First-principles data

Formula; Symmetry; Case; experiment; Method; Remark; Highest-frequency Γ mode without LO–TO splitting [1/cm]
Fe₆AgNi; P6̄m2; -; -; EAM (force field); without LO-TO splitting; 251
NiSi2; Fm-3m; -; -; PBEsol; without LO-TO splitting; 330
ZrHfN₂; P4/mmm; -; -; optB88-vdW; without LO-TO splitting; 499
HfCo2; Fd-3m; -; -; CHGNet 0.3.0 (machine-learned potential); without LO-TO splitting; 152
2H-WS2; P63/mmc; -; highest zone-centre phonon 438 cm⁻¹ (at 300 K, by infrared reflectance, on a pressed pellet); rev-vdW-DF2; without LO-TO splitting; 430
LaLuAl₂O₆; I4̄2m; -; -; PBE; without LO-TO splitting; 736
PtS2; P-3m1; +2% biaxial strain in the (0001) plane, other dimensions held; PtS2 (P-3m1): highest zone-centre phonon 343 cm⁻¹ (film, Raman); GFN1-xTB (tight binding); without LO-TO splitting; 276
fluorite-type cobalt disilicide; -; at a pressure of 6 GPa; -; PW91; without LO-TO splitting; 348
cubic Laves phase ZrIr₂; -; -; -; PET-OMAD-S (machine-learned potential); without LO-TO splitting; 265
SnSi3; R3m; -; -; PBE; without LO-TO splitting; 459
Ta₂Nb₃C₅; Immm; -; -; MACE-MPA-0 (machine-learned potential); without LO-TO splitting; 620
GaAl₂P₂As; Imm2; strained +4.5% in shear between [001] and [100]; -; r2SCAN; without LO-TO splitting; 445
PbTiO₂S; P4mm; -; -; PBEsol; without LO-TO splitting; 461
Si3Ge5; Pmm2; +1.5% biaxial strain in the (100) plane; -; PET-OMat-S (machine-learned potential); without LO-TO splitting; 429
D022 NbAl3; I4/mmm; +2.25% shear strain between [110] and [001]; -; AM05; without LO-TO splitting; 375
WMoSe₄; -; two-dimensional (2D) nanosheet, isotropic in-plane strain of +3%; -; r2SCAN; without LO-TO splitting; 330
Cu₂GaAlO₄; P3̄m1; -; -; PBEsol; without LO-TO splitting; 775
La₈N₄S₃Se₃; Pm; -; -; MACE-MPA-0 (machine-learned potential); without LO-TO splitting; 477
lithium niobite (LiNbO₂); -; (0001) plane strained biaxially by +0.5%; -; PBE; without LO-TO splitting; 680
Sc₂GaN₃; Immm; -; -; PET-OMat-S (machine-learned potential); without LO-TO splitting; 583
OsRuAs₄; P2/m; [001] axis strained by +1.5%, remaining dimensions unchanged; -; PET-MAD-S 1.6 (machine-learned potential); without LO-TO splitting; 307
Mg₃PAs; Pmm2; -; -; r2SCAN; without LO-TO splitting; 377
ScGaO₃; R32; -; -; PBEsol; without LO-TO splitting; 648
t-tellurium; -; (112̄0) plane strained biaxially by +0.75%; unstrained Te (trigonal, P3121): highest zone-centre phonon 140 cm⁻¹ (300 K, Raman scattering); LDA; without LO-TO splitting; 124